Computed values

formula; space group; functional; atomic volume [Å^3/atom]; experimental value
NiMnSbO6; C2/m; r2SCAN meta-GGA; 10; -
orthorhombic F6HfPb; Cmme; r2SCAN+rVV10; 14; -
KCrH3; P63/mmc; r2SCAN meta-GGA; 15; -
triclinic Cs6PdRbTe2; P1; DFT (PBE); 61; -
cotunnite-type PbBr2; Pnma; HSEsol; 30; volume 30.34 Å³/atom (diffraction)
rhombohedral Ge2Ni3Sr2; R-3m; r2SCAN meta-GGA; 21; -
tetragonal CeGa2Rh2; P4/nmm; DFT (PBE); 19; -
triclinic BiF6Li3; P-1; r2SCAN meta-GGA; 10; -
Rb2MnBr4; P4/mmm; r2SCAN+U; 39; -
orthorhombic Sc2Sn; Pnma; DFT (PBE); 23; -
Ba4TiP4; P-43n; r2SCAN meta-GGA; 32; volume 31.70 Å³/atom (diffraction)
cubic AlGeMo6; Pm-3; DFT (PBE); 15; -